Computed values

We ran DFT (r2SCAN) on barium zinc oxide (space group Cmcm) ((010) biaxial strain, ε = +3%) and found that its atomic volume is 16.1 Å³/atom. Experimentally, unstrained BaZnO2 (P3121) has a volume of 16.84 Å³/atom (diffraction). We ran DFT (PBEsol) on Li5NBr2 (space group Immm) (at 12 GPa) and found that its atomic volume is 13.0 Å³/atom. When ScBiO3 (space group Cc) ((100) biaxial strain, ε = +1.5%) is calculated with DFT (PBEsol), the atomic volume is 13.8 Å³/atom. Experimentally, unstrained ScBiO3 (C2) has a volume of 13.73 Å³/atom (diffraction). When LaSc2Zn (space group P4/mmm) is calculated with AM05, the atomic volume is 23.4 Å³/atom.